At the PBEsol level, the (101) face of Nb8Ru [#139] (t_film = 6.1 Å) shows a work function of 3.73 eV.

At the r2SCAN+SOC level, the (100) surface of SrCuGa2Al [I-4m2] (10.5 Å film) shows a work function of 3.75 eV.

At the r2SCAN+SOC level, the (110) face of Nb4W3Mo4 [#12] (t_film = 8.9 Å) shows a work function of 4.24 eV.

According to r2SCAN, a (10-10) film of MgScCu2 (thickness: approx. 11 Å, indexing: ordered cell, substitution: Ag for outermost Cu) has a work function of 3.90 eV.

According to PBEsol, the (110) surface of V4Pt5Au [P4/mmm] (3.8 Å film) has a work function of 4.95 eV.

At the EV93 level, the (110) face of LaYAgZn [#99] (t_film = 10.2 Å) shows a work function of 2.75 eV.

At the r2SCAN level, the (010) face of MnP-type IrSi [#62] (t_film = 6.5 Å) shows a work function of 4.85 eV. When IrSi (Pnma) is measured, the work function is 5.08 eV (photoemission in UHV).

At the PBEsol level, the (11-20) face of CaY2Te3 [#164] (t_film = 10.9 Å) shows a work function of 2.96 eV.

According to PBEsol, the (100) face of TaIrZn2 [#119] (t_film = 6.3 Å) has a work function of 4.69 eV.

At the LDA level, a (100) film of PtSnSe (roughly 9 Å in thickness, outermost Sn sites occupied by Pb) shows a work function of 4.82 eV.

At the optPBE-vdW level, the (010) face of La6AgIn5 [#65] (t_film = 8.2 Å) shows a work function of 3.58 eV.

At the PBEsol level, a (010) film of LiFePb2O6 (thickness: approx. 8 Å, indexing: ordered cell, substitution: Sn for outermost Pb) shows a work function of 5.10 eV.

At the r2SCAN level, the (100) face of BaAu2Sn2 [#129] (t_film = 9.5 Å) shows a work function of 3.74 eV.

According to HSE06, the (001) face of ZrCoSi [#62] (t_film = 17.6 Å) has a work function of 3.31 eV.

At the PBEsol level, the (110) face of CrFe2Al [#123] (t_film = 7.8 Å) (remark: doubtful) shows a work function of 4.92 eV.

According to r2SCAN, the (110) face of NbRh4Al5 [#123] (t_film = 4.2 Å) (remark: doubtful: the k-mesh, or the interpolation on it, may be too coarse) has a work function of 4.61 eV.

According to PBEsol, the (100) face of Ta2NbW5 [#139] (t_film = 4.5 Å) has a work function of 4.68 eV.

At the r2SCAN+rVV10 level, the (110) face of ZrRuFeSn [#216] (t_film = 11.1 Å) (remark: doubtful) shows a work function of 4.20 eV.

According to PBEsol, the (10-10) face of Ga3Bi [#194] (t_film = 5.7 Å) has a work function of 4.33 eV.

At the HISS level, a (11-20) film of La3ZnN (thickness: approx. 11 Å, indexing: ordered cell, substitution: Lu for outermost La) shows a work function of 2.59 eV.

According to PBEsol, a (001) film of Pb8Te (roughly 10 Å in thickness, outermost Pb sites occupied by Sn) has a work function of 4.22 eV.

At the HSEsol+SOC level, the (110) face of TaNi2Al [#225] (t_film = 10.5 Å) shows a work function of 4.54 eV.

According to PBEsol, the (010) face of ScZr2Au6 [#12] (t_film = 23.0 Å) has a work function of 4.51 eV.

According to PBEsol, the (001) surface of Y3Co [Pnma] (9.3 Å film) has a work function of 3.39 eV.

At the optPBE-vdW level, a (001) film of Ir2In5 (around 11 Å in thickness) shows a work function of 4.24 eV.

According to PBEsol, the (111) face of CrRh3 [#221] (t_film = 4.3 Å) has a work function of 5.07 eV.

At the HISS level, the (010) face of CoPS [#31] (t_film = 17.5 Å) (remark: doubtful) shows a work function of 5.38 eV.

According to r2SCAN+SOC, the (100) face of TiTaSb [#139] (t_film = 8.0 Å) has a work function of 4.29 eV.

At the v2-sregTM level, the (100) face of YAgSi [#62] (t_film = 14.1 Å) shows a work function of 2.44 eV.

At the PBEsol level, the (11-20) surface of LaPdAuIn [R3m] (7.1 Å film) shows a work function of 3.27 eV.

According to HSE06, the (11-20) face of Mo3MnGa2C2 [#156] (t_film = 7.5 Å) has a work function of 4.00 eV.

At the PBEsol level, the (110) face of MnCoCdSi [#99] (t_film = 7.8 Å) shows a work function of 4.54 eV.